First-principles data

Calculations on rhombohedral Ge5Si2C3 (space group R3m, No. 160) (strained +3.6% in shear between [0001] and [11-20]) with DFT-r2SCAN yield a computed band gap of 0.00 eV.

With DFT-PBE, we obtain for cubic GaBi (space group F-43m, No. 216) (using the GaSb cell parameters) a computed band gap of 0.00 eV.

Calculations on hexagonal TiAl (space group P-6m2, No. 187) ((11-20)-plane biaxial strain: +1.6%) with DFT (LDA) yield a computed band gap of 0.00 eV. Experimentally, unstrained TiAl (phase not stated) has a band gap of 0 eV (metallic, no gap).

With DFT-PBEsol, we obtain for orthorhombic CuZnTe2 (space group Pmc2_1, No. 26) a computed band gap of 0.00 eV.

With DFT-PBEsol, we obtain for orthorhombic W3MoGeSi7 (space group Pmm2, No. 25) (strained +0.75% in shear between [001] and [010]) a computed band gap of 0.00 eV.

With DFT-HSE06, we obtain for tetragonal SrPbNb2O6 (space group P4/mmm, No. 123) a computed band gap of 0.00 eV.

Calculations on monoclinic AlB3N4 (space group Pm, No. 6) with PBE0@PBE yield a computed band gap of 4.92 eV.

Calculations on monoclinic CdMnPI (space group Cm, No. 8) with DFT-PBEsol yield a computed band gap of 0.00 eV.

Calculations on orthorhombic Pb2ZrTiO6 (space group Amm2, No. 38) with DFT-HSE06 yield a computed band gap of 3.88 eV.

Calculations on trigonal Cu2InGaO4 (space group P-3m1, No. 164) (at p = 6 GPa) with PW91 yield a computed band gap of 0.63 eV.

Calculations on monoclinic In2Ga2PSbAs2 (space group C2, No. 5) (at p = 2 GPa) with HSEsol yield a computed band gap of 0.71 eV.

Calculations on GeSiO4 (space group Pmn21) with HSE06@PBE yield a computed band gap of 4.85 eV.

Calculations on WO3 (space group Pm-3m) with PBE+SOC yield a computed band gap of 0.37 eV. When WO3 (P21/c) is measured, the band gap is 2.6 eV (n-type).

Calculations on Fe2YSi2 (space group I4/mmm) (on the lattice of Fe2ZrSi2) with rev-vdW-DF2 yield a computed band gap of 0.00 eV.

With GW (G₀W₀@LDA), we obtain for zinc-blende CdS (space group F-43m) (+1.5% uniaxial strain along [111]) a computed band gap of 1.95 eV. Measurements on unstrained CdS (cubic, F-43m) find a band gap of 2.5 eV (298 K).

Calculations on trigonal Mg3Se2Te (space group P3m1, No. 156) ((0001)-plane biaxial strain: -1.5%) with DFT-HSE06 yield a computed band gap of 2.48 eV.

Calculations on Ca6MgTl (space group R-3m) (+3% biaxial strain in the (0001) plane, other dimensions held) with DFT-PBEsol yield a computed band gap of 0.00 eV.

With HSE06@PBE, we obtain for monoclinic HfPtS4 (space group P2/m, No. 10) (-4.5% [001] uniaxial strain, lateral dimensions fixed) a computed band gap of 1.08 eV.

With DFT-PBE, we obtain for tetragonal Zr2CrB2 (space group P4/mbm, No. 127) (ferromagnetic) a computed band gap of 0.00 eV.

With DFT (LDA), we obtain for marshite (CuI) a computed band gap of 1.09 eV. Experiment gives CuI (F-43m) a band gap of 3.12 eV.

Calculations on tetragonal AgTlSe2 (space group I-4m2, No. 119) with DFT-r2SCAN yield a computed band gap of 0.00 eV. Measurements on AgTlSe2 (phase not stated) find a band gap of 0.7 eV.

Calculations on cubic TaNbC2 (space group Fd-3m, No. 227) with rVV10 yield a computed band gap of 0.00 eV.

With DFT-PBEsol, we obtain for rhombohedral CuScO2 (space group R-3m, No. 166) (using the CuInO2 cell parameters) a computed band gap of 2.21 eV. When unstrained CuScO2 (3-layer polytype, R-3m) is measured, the optical gap is 3.88 eV (powder, UV-vis absorption spectra).

With DFT-r2SCAN, we obtain for SrHfC3N6 (space group R3) a computed band gap of 4.04 eV.

With HSE06@PBE, we obtain for orthorhombic CsInCl2 (space group Cmcm, No. 63) (strained +1.5% in shear between [100] and [001]) a computed band gap of 2.66 eV.

With PBE+D3(BJ), we obtain for orthorhombic LiHTe (space group Pmc2_1, No. 26) a computed band gap of 1.82 eV.

Calculations on an isolated sheet of Sb2SSeTe with HSE06@PBE (remark: doubtful: the step to a band edge, which was taken from another method's bands, may not hold here) yield a computed band gap of 1.26 eV.

With DFT (LDA), we obtain for monoclinic Pt2PdNiSi4 (space group Pm, No. 6) (at p = 16 GPa) a computed band gap of 0.00 eV.

With GW (G₀W₀@PBE), we obtain for monoclinic TeCrO6 (space group Pm, No. 6) a computed band gap of 2.53 eV.

With r2SCANh, we obtain for rhombohedral AgCuCl2 (space group R3m, No. 160) (at p = 6 GPa) a computed band gap of 1.64 eV.

With DFT (LDA), we obtain for orthorhombic Cu2Al2HfSnO8 (space group Imm2, No. 44) a computed band gap of 0.00 eV.

With HSE06@PBE, we obtain for monoclinic Ge2STe (space group Cm, No. 8) (at p = 2 GPa) a computed band gap of 0.69 eV.